First-principles data

crystal  symmetry  theory  result  measured
cubic actinium copper oxide (AcCuO3)  Pm-3m, #221  r2SCAN linear response, Monte Carlo  Néel temperature by linear response 549 K  -
K2FeBr4  P-1  r2SCAN+U  density 3.15 g/cm³; energy above competing phases 10 meV/atom  -
HfFe5  F-43m  r2SCAN  theoretical band gap 0.00 eV  -
monoclinic Y4CI5  C2/m, #12  r2SCAN+D4  formation energy -1.32 eV/atom  -
rock-salt LaAs  Fm-3m  r2SCAN  density 5.96 g/cm³; energy above competing phases -270 meV/atom; cohesive energy 5.24 eV/atom  cohesive energy 1039 kJ/mol, or 5.384 eV per atom (heats of formation)
Mn2HfMoO6  R3  r2SCAN+U  net magnetic moment 0.20 μB/atom  -
hexagonal intermetallic ScNi2Sn  P6_3/mmc, #194  r2SCAN  net magnetic moment 0.00 μB/atom  -
cubic intermetallic Ni3Be  Pm-3m, #221  r2SCAN  density 7.83 g/cm³; energy above competing phases 85 meV/atom; cohesive energy 4.59 eV/atom; states at Fermi level 0.60 per eV per atom  -
hexagonal WC  P-6m2  r2SCAN+rVV10  volume 10.4 Å³/atom  volume 10.38 Å³/atom (300 K, diffraction)
trigonal thallium calcium tin sulfide (Tl2Ca2SnS4)  P-3m1, #164  r2SCAN+rVV10  theoretical band gap 1.11 eV  -
monoclinic sodium strontium osmium oxide (NaSr2OsO6)  P2_1/c, #14  r2SCAN  volume 13.4 Å³/atom  -
cubic lithium yttrium iron hydride (LiYFeH6)  F-43m, #216  HSE06  theoretical band gap 3.97 eV  -
tetragonal URh2B2C  I4/mmm, #139  r2SCAN  formation energy -0.56 eV/atom  -
orthorhombic silver mercury vanadium oxide (AgHgVO4)  Fdd2, #43  r2SCAN+U  net magnetic moment 0.00 μB/atom  -
tetragonal intermetallic Li2Mo5Ga  P4/mmm, #123  PBE  shear modulus 56 GPa; Young's modulus 148 GPa  -
InCrO3  Pnma  r2SCAN+U  volume 10.5 Å³/atom  -